Computed values

Within DD-r2SCANH, CS2 (carbon bisulfide) in Pa-3, No. 205 is found to have a theoretical minimum direct band gap of 6.259 eV. AuBr (aurous bromide) in I4_1/amd, No. 141 (same cell size and shape as AuCl) was studied in HSE06@PBE, where its theoretical minimum direct band gap equals 1.767 eV. ScAl5N6 in P-4m2, No. 115 was studied in HSE06, where its theoretical minimum direct band gap equals 3.976 eV. Within SG4, MgHgO2 in R-3m is found to have a theoretical minimum direct band gap of 2.329 eV. Within HSE06, In2GaAlAs3P in Cm, No. 8 ((001) biaxial strain, ε_∥ = +2%, ε_⊥ = 0) is found to have a theoretical minimum direct band gap of 1.051 eV, a strain energy of 9.570 meV/atom and an average in-plane stress (tensile positive) of 2.950 GPa. Within PBEsol+D3(BJ), AsSe2 in C2/m, No. 12 is found to have a theoretical minimum direct band gap of 0.952 eV. Within HSE06, Rb2OsO2F4 in C2/m, No. 12 (sheared by +2.25% between the [010] and [100] axes) is found to have a theoretical minimum direct band gap of 3.180 eV. FeSi-type RuSi in P213 (+3% uniaxial strain along [001]) was studied in HISS, where its theoretical minimum direct band gap equals 1.096 eV, its strain energy equals 9.001 meV/atom and its uniaxial stress σ (positive in tension) equals 7.336 GPa. As measured, unstrained RuSi (P213) has a band gap of 0.31 eV (activated resistivity).